With PBEsol, we obtain for InGaAlSb3 in Pm an average volume per atom of 30.7 Å³/atom. When Ni (Fm-3m) is measured, the volume is 10.94 Å³/atom (293 K, diffraction). Calculations on hcp nickel with LDA yield an average volume per atom of 10.1 Å³/atom.